Simulation summary

DFT-LDA predicts that Cd4ZnO5 (R-3m) (-0.8% biaxial strain in the (0001) plane) has a calculated energy band gap of 0.00 eV. When Cd0.8Zn0.2O (alloy, Fm-3m) is measured, the optical gap is 2.52 eV (film, Optical gap).